formula  symmetry  system  theory  remark  calculated Eg [eV]  lab value
BaEr2ZnO5  Pnma, orthorhombic  -  PBE0  4f levels left out  5.45  -
cubic indium oxide  -  -  revPBE  -  0.92  band gap = 2.6 eV (cubic, indirect, forbidden)
HoN  Fm-3m  -  revPBE  4f levels left out  0.15  HoN (Fm-3m): smallest direct gap = 1.48 eV (film, optical spectroscopy)
EuBiW2O9  Pnma, orthorhombic  -  r²SCAN0  -  4.18  -
Zn2Te3O8  C2/c, monoclinic  -  r²SCANh  -  4.71  band gap = 3.75 eV (single crystal, optical absorption)
KH  Fm-3m  -  MS2  -  3.96  -
EuWO4  I41/a  -  HSE06, corrected for spin-orbit coupling  -  2.01  -
CsCl-type thallium bromide  Pm-3m, cubic  on the r2SCAN+rVV10 structure  QSGW with the vertex  -  3.52  band gap = 2.64 eV (cubic, 4.2 K)